With LDA, we obtain for tetragonal tungsten silicide a mean atomic volume of 13.1 Å3/atom. Experimentally, it has a volume of 13.48 Å³/atom (diffraction).

With LDA, we obtain for rock-salt MgS (space group Fm-3m) (-1% biaxial strain in the (001) plane) a mean atomic volume of 16.7 Å3/atom. When unstrained MgS (Fm-3m) is measured, the volume is 17.61 Å³/atom (diffraction).

Calculations on InGaSe₂ (space group R3m) (+1% biaxial strain in the (0001) plane) with PET-OMat-S+D3(BJ) (machine-learned potential) yield a mean atomic volume of 27.2 Å3/atom.

With LDA, we obtain for pyrite-type iron ditelluride a mean atomic volume of 19.8 Å3/atom. As measured, FeTe2 (Pnnm) has a volume of 21.44 Å³/atom (diffraction).

Calculations on Cu₂GaAlO₄ (space group P2/m) with MACE-MPA-0 (machine-learned potential) yield a mean atomic volume of 10.9 Å3/atom.

Calculations on manganese germanium nitride (MnGeN₂) (space group P3m1) (-2% biaxial strain in the (0001) plane) with GGA-PBE (remark: not the ground state) yield a mean atomic volume of 11.0 Å3/atom.

With rVV10, we obtain for Sc₂AlN₃ (space group P3̄m1) a mean atomic volume of 10.6 Å3/atom.

Calculations on Cr4GaAlC2 (space group P-6m2) with PET-MAD-S 1.6 (machine-learned potential) yield a mean atomic volume of 10.9 Å3/atom.